| Crystal | Symmetry | measured | Theory | Cell volume per atom [Å³/atom] |
|---|---|---|---|---|
| Sc3As2 | #83 | Sc3As2 (Pnma): volume 20.49 Å³/atom (diffraction) | r²SCAN | 20.7 |
| Ge5AsTe4 | #139 | - | r2SCAN+rVV10 | 24.8 |